crystal; space group; case; theory; remark; result; experiment
YAlCO; P63mc, No. 186; -; SevenNet-l3i5 (machine-learned potential); -; K0 149 GPa; -
wolframite InNbO4; -; +0.5% uniaxial strain along [010]; GW (G0W0@HSE06); -; calculated band gap 5.23 eV; -
La4PtO8; Cmmm, No. 65; on the lattice of La4NiO8; r²SCAN+rVV10; -; directional harmonic mean hole mass ⟨1/mh*⟩⁻¹ 4.624 m_0; -
RbGeCl3; R-3; -; DFT-HSE06; -; calculated band gap 5.15 eV; RbGeCl3 (P21/m): optical gap = 3.9 eV (powder, UV-visible absorption edge)
Be2Ge2P3Bi; C2; -; WC; doubtful: the gap is so narrow that the bands may be inverted; directional harmonic mean hole mass ⟨1/mh*⟩⁻¹ 0.181 m_0; -
CsKCd2As2; P3m1; -; MVS; -; electron band mass 0.11 m_0; -
Ti4Ru; I4/m, No. 87; -; SevenNet-0 (machine-learned potential); -; "Hill shear modulus 24.12 GPa; Hill-averaged Young's modulus 68.20 GPa; C11 155.8 GPa; C12 106.8 GPa; C13 124.4 GPa; C33 172.2 GPa"; -
TaPd6Al; P4/mmm, No. 123; -; EAM (force field); -; K0 150 GPa; -
cubic Cs2AgBiCl6; -; -; SCAN+rVV10; -; electron band mass 0.37 m_0; -
ZrTaCr2C4; R-3m, No. 166; -; DFT-PBEsol; -; "near-Fermi-level density of states (DOS, window half-width ≈ 0.2 eV) 0.692 states/eV per atom; spin polarization near the Fermi level 45.91 %; largest local magnetic moment (spin contribution) 1.545 Bohr magnetons"; -
C5FeO5; C2/c, No. 15; +2% biaxial strain in the (001) plane; DFT (LDA); -; calculated band gap 3.66 eV; -
Pt4Au3Sn; I4/mmm; -; MACE-MPA-0 (machine-learned potential); -; heat of formation -0.11 eV atom⁻¹; -
NbCo4Ti5; P4/mmm, No. 123; -; PBEsol+DMFT; -; "max. long-lived d moment (PM state) 0.502 Bohr magnetons; maximum equal-time d-shell moment 1.761 Bohr magnetons; quasiparticle mass enhancement 1.588"; -
V3Mn4Si; Pmmm, No. 47; -; MACE-MPA-0 (machine-learned potential); -; volume 11.7 A^3/atom; -
Ta7V; Pmmm, No. 47; -; MACE-MPA-0 (machine-learned potential); -; heat of formation 0.02 eV atom⁻¹; -
CdSnSeTe; -; two-dimensional (2D) nanosheet, +2% biaxial strain in its plane; DFT-PBEsol; doubtful; valence band maximum below the vacuum level 5.09 eV; -
CoNiCu9Al; P3m1, No. 156; -; DFT-HSE06; doubtful: it includes the strain energy of another functional's geometry; heat of formation 0.00 eV atom⁻¹; -
Rb2K2AgAuSb2; Pm, No. 6; -; DFT-PBEsol; -; heat of formation -0.41 eV atom⁻¹; -
Mn6Zn7; R-3m, No. 166; -; DFT-r2SCAN; not the ground state; "density 6.892 g/cm3; average nearest-neighbor distance 2.576 Å; lattice parameter along the a axis 4.935 Å; lattice constant c 26.98 Å; first-shell ⟨d⟩ at the Mn site 2.917 Å"; -
Cs2TiF2I4; C2/m, No. 12; on the lattice of Cs2TiF2Br4; DFT-r2SCAN; -; "average nearest-neighbor distance 2.488 Å; first-shell ⟨d⟩ at the I site 2.747 Å"; -
BaTiS4; C2/c, No. 15; +2% biaxial strain in the (100) plane; WC; -; calculated band gap 1.24 eV; -
BaNiCu2; R-3m, No. 166; -; PET-OMat-S (machine-learned potential); -; K0 54 GPa; -
MnGe2O5; P-1; on the lattice of HgGe2O5; DFT-HSE06; -; largest local magnetic moment (spin contribution) 4.611 Bohr magnetons; -
Sr2RhZnN; P4/mmm, No. 123; -; vdW-DF-cx; -; volume 21.4 A^3/atom; -
TaHf7N4; P3m1, No. 156; -; r²SCAN+rVV10+SOC; -; near-Fermi-level density of states (DOS, window half-width ≈ 0.4 eV) 0.522 states/eV per atom; -
RuCoPbO6; P312, No. 149; -; DFT-PBEsol; -; heat of formation -1.08 eV atom⁻¹; -
kesterite Cu2ZnGeS4; I-4, No. 82; -1% uniaxial strain along [110]; DFT-r2SCAN; -; "median optical excitation energy 5.084 eV; total energy per atom referenced to zero strain 0.665 meV atom⁻¹; uniaxial tensile stress (negative in compression) -1.039 GPa"; -
Mg5Sc3; I4/mmm, No. 139; -; DFT-r2SCAN; -; heat of formation -0.04 eV atom⁻¹; -
BeNi2Si; P4/mmm, No. 123; -; DFT-HSE06; -; "near-Fermi-level density of states (DOS, window half-width ≈ 0.2 eV) 0.302 states/eV per atom; average Fermi velocity 8.695 10⁵ m/s; Hill shear modulus 70.42 GPa; Hill-averaged Young's modulus 189.2 GPa; C11 232.3 GPa; C12 190.2 GPa"; -
MnPd2PtNi4; P4/mmm, No. 123; -; DFT-PBEsol; -; "longitudinal wave velocity of the polycrystalline aggregate 5.228 km s⁻¹; shear sound speed (polycrystalline) 2.744 km s⁻¹; Debye temperature from elastic constants 394.5 K"; -
PbSnTeSe; Pmm2, No. 25; -0.5% uniaxial strain along [100]; DFT-HSE06; -; "largest Te–ligand distance in the first coordination shell 3.297 Å; mean strain normal to the load axis 0.173 %"; -
NbMoSe4; Pmma, No. 51; -; HSE12; -; near-Fermi-level density of states (DOS, window half-width ≈ 0.4 eV) 0.328 states/eV per atom; -